MgAg₂GeSe₃Te [Cm]
functional: rev-vdW-DF2
remark: doubtful: it includes the strain energy of another functional's geometry
formation energy from the elements: -0.35 eV/atom

MgCdCu4O6 [Pmm2]
functional: DFT (r2SCAN)
calculated E_gap: 0.00 eV

Sn₄InBa [Immm]
functional: WC
calculated E_gap: 0.00 eV

Cd₅Se₄Te [R3m]
functional: hybrid DFT (HSE06)
calculated lowest direct bandgap: 0.874 eV
experimental value: CdSe0.8Te0.2 (alloy, P63mc): band gap 1.56 eV (film, optical absorption)

AlNi₄Y₂Ge₃ [P-4m2]
functional: SevenNet-0 (machine-learned potential)
elastic constant C44: 35.94 GPa
Poisson's ratio (Voigt–Reuss–Hill average): 0.380
aggregate compressional wave velocity VP: 4.774 km/s
S-wave velocity of the polycrystalline material: 2.103 km/s
Debye temperature from elastic constants: 280.4 K

Ba3ZrTi2O9 [Amm2], at 3 GPa
functional: r2SCAN-L
effective mass of electrons: 0.69 mₑ

simple cubic tin
functional: DFT (PBEsol)
D_calc: 7.064 g/cc
avg. NN distance rNN: 3.033 angstrom
lattice parameter a: 3.033 angstrom
Sn-site bond length averaged over the 6 nearest neighbours: 3.033 angstrom
experimental value: Sn (white tin, I41/amd): density 7.29 g/cm³ (288 K)

InPtTi₆ [Pm-3], at 6 GPa
functional: optB88-vdW
volume: 16.1 Å^3/atom